Simulation summary

| Compound | Symmetry | Case | experimental value | Theory | Result |
|---|---|---|---|---|---|
| ordered Mg0.5Zn0.5Se | P-4m2 | - | - | PBE | lattice constant a 4.138 Å; lattice constant c 5.885 Å |
| CoNiSi4 | C2/m | - | - | PBE | lattice constant a 12.62 Å; lattice constant b 3.799 Å; lattice constant c 6.598 Å; density 4.902 g/cm³; mean distance to the nearest neighbour 2.313 Å; β of the conventional cell 99.94 ° |
| YB6 | Pm-3m | Er_Y, 12.5% Er | - | LDA | lattice constant a 4.042 Å; mean distance from the doped site to its 24 nearest neighbours 2.969 Å; change in volume per atom 0.056 % |
| Sr2RuSnO6 | I4/m | - | - | PBEsol | lattice constant a 5.580 Å; lattice constant c 8.107 Å |
| La3Si2 | P4/mbm | - | a = 7.87, c = 4.5 Å | PBEsol | lattice constant a 7.828 Å; lattice constant c 4.367 Å |
| CrB-type CaSi | - | - | a = 4.59, b = 10.795, c = 3.91 Å (diffraction, on the paper's own axes) | PBEsol | lattice constant a 4.475 Å; lattice constant b 10.64 Å; lattice constant c 3.864 Å |
| InGa5P3As3 | P31m | - | - | PBE | lattice constant a 6.955 Å; lattice constant c 6.620 Å; density 4.678 g/cm³; mean distance to the nearest neighbour 2.437 Å; shortest distance between two atoms 2.403 Å |
| Hf3S5Se | P3m1 | - | - | r2SCAN+D3(BJ) | lattice constant a 3.641 Å; lattice constant c 17.77 Å |